Simulation summary

Calculations on Mn2S3 (R-3c) with r²SCAN yield a ΔH_f of -0.9 eV per atom.
Calculations on Zr3N3SCl (R-3m, no. 166) with HSE06 yield a calculated minimum direct band gap of 2.73 eV.
Calculations on AgYTe2 (P3m1, no. 156) with r2SCAN+rVV10 yield a net magnetization of 0.0 Bohr magnetons per atom.
With r²SCAN, we obtain for Gd2AgGa3 (P3m1, no. 156) a K_0 of 77 GPa.
Calculations on K2Na3TlO4 (Ibam) with r²SCAN yield a mean atomic volume of 20 Å³ per atom.
Calculations on TlFe2F7 (P4/mbm, no. 127) with r2SCAN+U yield a mass density of 5.06 g/cm³ and an energy relative to competing phases of 9 meV atom⁻¹.
With r2SCAN+rVV10, we obtain for cubic K2TeBr6 (Fm-3m) a net magnetization of 0.0 Bohr magnetons per atom.
Calculations on Hf2Rh4GaSb (P4/mmm, no. 123) (along: 0 0 1) with r²SCAN yield an ideal strength under tension parallel to c of 25.1 GPa and an ε at σ_max in tension of 24 %.
With r2SCAN+U, we obtain for FeOF (P21/c) a ΔH_f of -2.1 eV per atom.
With r2SCANh, we obtain for cubic PbTiO3 a mean atomic volume of 12 Å³ per atom. Experimentally, PbTiO3 (P4mm) has a volume of 12.68 Å³/atom (298 K, diffraction).
Calculations on LiRaF3 (Pm-3m, no. 221) with r2SCAN0 yield a mean atomic volume of 13 Å³ per atom.
With r2SCAN+rVV10, we obtain for TlCd2AuTe3 (Cmcm) a mean atomic volume of 31 Å³ per atom.
With r²SCAN, we obtain for PdZr2O5 (Cmmm, no. 65) a mean atomic volume of 15 Å³ per atom.
With PBE, we obtain for ZrSi4C5 (R3m, no. 160) a mean atomic volume of 11 Å³ per atom.
With r²SCAN, we obtain for TbMn6GaGe5 (P-6m2, no. 187) (remark: 4f levels left out) a calculated E_gap of 0.0 eV.
With r²SCAN, we obtain for TlCrTe2 (P-3m1, no. 164) a ΔH_f of -0.4 eV per atom.
With HSE06, we obtain for CdI2-type GeI2 (P-3m1) a calculated minimum direct band gap of 2.67 eV. Experimentally, GeI2 (P-3m1) has a band gap of 2.59 eV (optical measurement).
Calculations on ordered In0.5Al1.5Te3 (Cm, no. 8) with r²SCAN yield a K_0 of 17 GPa.
Calculations on Nb2Mo2O11 (C2/m, no. 12) with r²SCAN yield a mass density of 3.75 g/cm³, an energy relative to competing phases of 15 meV atom⁻¹ and a crystal binding energy relative to isolated atoms of 6.13 eV per atom.
Calculations on Fe2O(AsO4) (Cc, no. 9) with PBEsol yield a largest local moment of 3.33 μB, a magnetic polarization J of 0.00 T and an energy gain of the FM state over the most stable alternative spin configuration of -158 meV per magnetic atom.
With r²SCAN, we obtain for GdAgZnP2 (P3m1) a net magnetization of 0.0 Bohr magnetons per atom.
With r2SCAN+rVV10, we obtain for Lu4TaNb3O16 (P2, no. 3) a ΔH_f of -3.5 eV per atom.
With r2SCAN+rVV10, we obtain for Cd3AsAt3 (P3m1, no. 156) a mass density of 6.86 g/cm³, an energy relative to competing phases of 34 meV atom⁻¹ and a total DOS at the Fermi energy of 0.03 per eV per atom.
Calculations on Pd2GaBr7 (C2/m, no. 12) with r2SCAN+rVV10 yield a mean atomic volume of 30 Å³ per atom.